Simulation summary

HfTiMn2Cu8Ga4 in I4/mmm, tetragonal
functional: PBEsol
net magnetization: 0.5 μB per atom

Fe2Co2Ge, slab cut parallel to the (0001) plane, roughly 12 angstroms thick, using the ordered phase's crystallographic axes, outermost iron atoms replaced by manganese
functional: HSE06
net magnetization: 2.0 μB per atom

FeCo4, slab cut parallel to the (0001) plane, ~8 Å slab cut parallel to {111} of the cubic parent structure, with Mn occupying the outermost Co sites
functional: vdW-DF2
net magnetization: 2.3 μB per atom

Fe3B4 in Immm, orthorhombic, (010) face, slab thickness = 5.9 Å
functional: GAM
net magnetization: 0.7 μB per atom

Cu2FeAlO4 in P-3m1, trigonal, (11-20) face, slab thickness = 4.2 Å
functional: r2SCAN
remark: doubtful: the cell's symmetry or starting geometry may have kept it from a lower structure
net magnetization: 0.5 μB per atom

LiRaFeF6 in P312, trigonal, (11-20) face, slab thickness = 10.6 Å
functional: r2SCAN
net magnetization: 0.6 μB per atom

Ti2Ta3NbMn6 in I4mm
functional: GAM
remark: doubtful
net magnetization: 0.1 μB per atom

Mo2VSe5Te in Cm, sheet, 1 layer
functional: rVV10
net magnetization: 0.1 μB per atom

TiV2Mn in Immm, orthorhombic, (100) face, slab thickness = 4.4 Å
functional: r2SCAN
remark: doubtful
net magnetization: 1.3 μB per atom

Co3Ga in I4/mmm, (100) surface, 7.2 Å film
functional: HSE06
net magnetization: 1.3 μB per atom

RuIr3Co, slab cut parallel to the (001) plane, roughly 10 angstroms thick, using the ordered phase's crystallographic axes, outermost iridium atoms replaced by rhodium
functional: PBEsol
net magnetization: 0.2 μB per atom

Zn2Cr3O8 in C2/m, monoclinic, (100) face, slab thickness = 14.2 Å
functional: rMS-RPBEl
net magnetization: 0.5 μB per atom

ErPd2Si2 in I4/mmm, tetragonal
functional: HSE06
net magnetization: 0.6 μB per atom
experiment: saturation moment per atom 1.52 μB (single crystal, in a saturating field, along c, 1.8 K, vibrating-sample magnetometry at 120 kOe along the easy c axis)

FeCoGa in I4mm, tetragonal, (100) face, slab thickness = 4.3 Å
functional: HSE12s
net magnetization: 1.7 μB per atom

CmO2 in Fm-3m, cubic, (311) face, slab thickness = 9.7 Å
functional: PBEsol+SOC
net magnetization: 1.9 μB per atom

YMn2B2 in I4/mmm, tetragonal, (100) face, slab thickness = 5.1 Å
functional: r2SCAN
remark: doubtful
net magnetization: 0.7 μB per atom

Sc2Ta5VRu8 in I4/mmm, tetragonal
functional: PBEsol
net magnetization: 0.1 μB per atom

Ti3Co5Al2 in P4/mmm, tetragonal
functional: BEEF-vdW
net magnetization: 0.3 μB per atom

Y4Ru3Ni, slab cut parallel to the (100) plane, ~7 Å slab cut parallel to {110} of the cubic parent structure, with Co occupying the outermost Ni sites
functional: r2SCAN
net magnetization: 0.3 μB per atom

1T-Li2NiO2, (0001) face, slab thickness = 14.8 Å
functional: LDA+U+SOC
net magnetization: 0.4 μB per atom

Ir5CoAl4, slab cut parallel to the (110) plane, approximately 8 Å thick
functional: HISS
net magnetization: 0.3 μB per atom

NpPd3 in P63/mmc, hexagonal, (0001) face, slab thickness = 7.1 Å
functional: PBEsol
net magnetization: 0.9 μB per atom

Nb4Mo3Fe in Pmmm, orthorhombic
functional: BEEF-vdW
net magnetization: 0.1 μB per atom

FeZn2 in Cmcm, orthorhombic, (001) face, slab thickness = 6.3 Å
functional: PBEsol
net magnetization: 0.8 μB per atom

TaFeRhZn in F-43m, (110) surface, 10.6 Å film
functional: vdW-DF
net magnetization: 0.1 μB per atom

IrNi4 in I4/m, tetragonal, (100) face, slab thickness = 8.4 Å
functional: optPBE-vdW
net magnetization: 0.5 μB per atom

Co2Fe2PdPtNi2 in P2/m, monoclinic
functional: PBEsol
net magnetization: 1.4 μB per atom

ScInMnMoO6 in R3, rhombohedral
functional: OFR2
net magnetization: 0.7 μB per atom

Ru3CoAl4 in I4/mmm, tetragonal, (100) face, slab thickness = 4.2 Å
functional: PBEsol
net magnetization: 0.3 μB per atom

CrAlSe3 in Cmc21, orthorhombic
functional: vdW-DF-cx
net magnetization: 0.6 μB per atom

Gd2YZn6Al6 in Fmmm
functional: HSE06
net magnetization: 0.9 μB per atom

Cu2ZrF8 in I422, tetragonal, (101) face, slab thickness = 14.1 Å
functional: EV93
net magnetization: 0.2 μB per atom